Task: estimate the CHGNet 0.3.0 (machine-learned potential) result for N4O4SbTa3 [Cm, #8].
Answer: cell volume per atom 13.9 A^3/atom

Q: What does PBEsol give for AgBr6K2Sb [Fm-3m, #225] (at a pressure of 3 GPa)?
A: The cell volume per atom is 30.6 A^3/atom.

Task: estimate the SevenNet-0 (machine-learned potential) result for tricobalt nitride (Co3N) [P6322, #182].
Answer: cell volume per atom 9.8 A^3/atom

Task: estimate the LDA result for galena (PbS) [Fm-3m].
Answer: cell volume per atom 25.1 A^3/atom
In experiments on PbS (Fm-3m), the volume is 25.98 Å³/atom (200 K, diffraction).

Q: What does r2SCAN give for Sn2GeSi7 [R3m]?
A: The cell volume per atom is 23.0 A^3/atom.

Q: What does r2SCAN+D3(BJ) give for Al2B2Sb3P [P-6m2] (remark: doubtful: it relaxed to a cell whose proportions differ from the given one's by over 8%)?
A: The cell volume per atom is 21.8 A^3/atom.

Task: estimate the PET-MAD-S 1.6 (machine-learned potential) result for N8Si5Zr [I-4, #82].
Answer: cell volume per atom 10.5 A^3/atom

Task: estimate the PBEsol result for hcp rhodium (at a pressure of 4.5 GPa).
Answer: cell volume per atom 13.5 A^3/atom
Experiment gives Rh (Fm-3m) at ambient pressure a volume of 13.75 Å³/atom (diffraction).

Task: estimate the PET-OMAD-S (machine-learned potential) result for Hf2Zr2CN3 [Imm2] (-1% biaxial strain in the (010) plane).
Answer: cell volume per atom 11.6 A^3/atom

Q: What does SevenNet-l3i5 (machine-learned potential) give for ordered Sn0.25Si0.75C [Amm2, #38] (under uniaxial strain of -0.8% in the [100] direction)?
A: The cell volume per atom is 11.8 A^3/atom.

Task: estimate the r2SCAN result for Nb2O9Pb3Zr [P4/mmm, #123].
Answer: cell volume per atom 13.7 A^3/atom

Task: estimate the PET-OMat-S+D3(BJ) (machine-learned potential) result for ordered Sc0.75In0.25N [C2/m, #12].
Answer: cell volume per atom 11.6 A^3/atom